compound; space group; case; observed; method; remark; result
CaVNO2; I4/mcm; -; -; LDA; -; density of states within about 0.2 eV of the Fermi energy 0.139 states/eV per atom
palmierite-type Sr3V2O8; -; ε_biax = +2% in the (10-10) plane; unstrained Sr3V2O8 (R-3m): band gap 3.45 eV (powder, 295 K, UV-visible diffuse reflectance); DD-PBE0; -; calculated direct band gap 6.423 eV
CuInSn2O6; R3; -4.5% uniaxial strain along [0001], other dimensions held; -; HSE06; doubtful; calculated direct band gap 0.558 eV
tetragonal Cu5Pt3; #123; -; -; SevenNet-l3i5 (machine-learned potential); -; "G_Hill 57.13 GPa; Young's modulus E in the Hill approximation 154.3 GPa; C11 271.1 GPa; C12 102.7 GPa; C13 152.4 GPa; C33 195.6 GPa"
orthorhombic CuHg2AlTe4; #31; -; -; EV93; -; "hole effective mass m_h* harmonically averaged over directions 0.176 mₑ; median photon energy hν for optical transitions 3.376 eV"
tetragonal SrTa7O9; #123; -; -; HSE06; -; calculated VBM–CBM gap 0.00 eV
cubic TiF3Cl; #221; -; -; LDA; -; largest atomic spin magnetic moment 0.000 μ_B
triclinic Hf4NbWSe6Te6; #1; -; -; HSE06; doubtful: it includes the strain energy of another functional's geometry; E_f -0.92 eV/atom
monoclinic TaNb3AsP3; #8; -; -; r²SCAN; -; average volume per atom 16.3 Å^3/atom
monoclinic Co3Ni3Ge2Si2; #8; -; -; PBEsol; -; density of states within about 0.2 eV of the Fermi energy 0.764 states/eV per atom
orthorhombic PbNb6S16; #38; -; -; PBEsol; -; average volume per atom 22.0 Å^3/atom
rhombohedral BaSnO3; #148; -; BaSnO3 (cubic, Pm-3m): bulk modulus 146 GPa (ceramic); PBEsol; -; K_0 101 GPa
monoclinic Sn5Si3Ge2; #8; -; -; PBEsol; -; density of states within about 0.2 eV of the Fermi energy 0.069 states/eV per atom
cubic NbRh7; #225; -; -; MACE-MPA-0 (machine-learned potential); without LO-TO splitting; top zone-centre optical mode 231 1/cm
C3S8; P-1; at 2 GPa; -; HISS; -; calculated VBM–CBM gap 2.27 eV
trigonal SrNiSO6; #149; ε_biax = -0.5% in the (0001) plane; -; PET-OMAD-S (machine-learned potential); -; average volume per atom 11.3 Å^3/atom